## triclinic As2Se7Sr10(010) slab in P-1, no. 2
r²SCAN results
remark: may be polar
surface energy per unit area: 0.73 J m⁻²

## La3BN3 in P4/mmm, (210) surface
PBEsol results
work function: 2.35 eV

## orthorhombic Cu2Se3Si in Cmc21, no. 36, gap: HSE06, wavelength: 589, thickness: 500
an independent-particle absorption spectrum (r2SCAN+rVV10, shifted to HSE06's gap) results
calculated blueshift of the optical absorption onset from the electronic band gap: 0.09 eV
index of refraction at 589 nm: 3.42
Δn(589 nm): 0.314

## triclinic Ca15Ge8O32Si in P1, no. 1
r²SCAN results
mean atomic volume: 14.4 Å³ per atom

## HfPd3 in P63/mmc, (10-13) surface
r²SCAN results
work function: 4.39 eV

## tetragonal Rh4Pd4Zn6Te (rhodium palladium zinc telluride) in P4mm, no. 99
r²SCAN results
formation energy: -0.47 eV/atom

## layered hexagonal MgMoN2, elements: metals
r2SCAN+rVV10 results
ΔE for the lowest-energy site swap of two unlike atoms: 5.79 eV

## Li3La8CuNb4O24 in P-1
r²SCAN results
ε_elec from r2SCAN: 5.11

## NaCa12BiSn4Te18 in P4/mmm, neutral Ca vacancy, Ca-rich
r²SCAN results
defect formation energy: 4.31 eV

## Sc2ZrO5 in Cmcm
r²SCAN results
shear elastic modulus: 66 GPa
modulus of elasticity: 176 GPa

## ZrS3 in P21/m
r2SCAN+rVV10 results
formation energy: -1.44 eV/atom
observed: formation enthalpy -619.8 kJ/mol, or -1.606 eV/atom (powder, assessed value from Chemical Thermodynamics of Zirconium)

## monoclinic RaZn7Sc16O32 (radium zinc scandium oxide) in Cm, no. 8
r2SCANh results
mean atomic volume: 12.2 Å³ per atom

## orthorhombic O3SrTc
HSE06 results
calculated VBM–CBM gap: 2.69 eV

## monoclinic CuGa2LiS6Si6Zn2 in C2/m, no. 12
r2SCAN+rVV10 results
density ρ: 3.31 g/cm3
formation energy with respect to competing phases: 40 meV/atom
atomization energy per atom: 4.07 eV/atom

## monoclinic Ca7CdZn16Sb16 (calcium cadmium zinc antimonide) in C2/m, no. 12, (010) surface
r²SCAN results
surface energy per unit area: 0.50 J m⁻²

## orthorhombic Ca3DyS4 (calcium dysprosium sulfide) in Pmmm, no. 47
r²SCAN results
density ρ: 3.83 g/cm3
formation energy with respect to competing phases: 19 meV/atom
DOS(E_F): 0.24 per eV per atom

## SmRu2Si2 in I4/mmm
the free ion's multiplets results
μ_eff (free f ion, 300 K): 1.6 μ_B

## tetragonal CNNdTh in P4/nmm, no. 129
r²SCAN results
mean atomic volume: 18.2 Å³ per atom

## monoclinic KP2SiSn in C2/m, no. 12
r2SCAN+rVV10, with faces that a learned potential relaxed and DFT didn't results
formation energy of a 5 nm nanoparticle from MLIP-relaxed slabs (no DFT relaxation): -0.279 eV/atom

## Cu7HfTa7TcN16 in C2/m
r²SCAN results
magnetic moment: 0.00 Bohr magnetons per atom

## orthorhombic Co3Si (cobalt silicide) in Cmcm, no. 63, (221) surface
RPBE results
oxygen adsorption energy calculated with the RPBE functional: -0.19 eV
nitrogen adsorption energy calculated with the RPBE functional: -0.27 eV
ΔE_N* − ΔE_O* (RPBE): -0.09 eV

## monoclinic Al3CdP5Si in P21, no. 4
r²SCAN results
ε_elec from r2SCAN: 8.17

## hexagonal Al2B2Si in P63cm, no. 185
r²SCAN results
formation energy: -0.03 eV/atom

## monoclinic TaWB2 (tantalum tungsten boride) in P21/m, no. 11, (210) surface
r²SCAN results
remark: on (210), with the saddle 0.22 eV below the gas
dissociative adsorption barrier of gas-phase NH3 (r2SCAN): 0.00 eV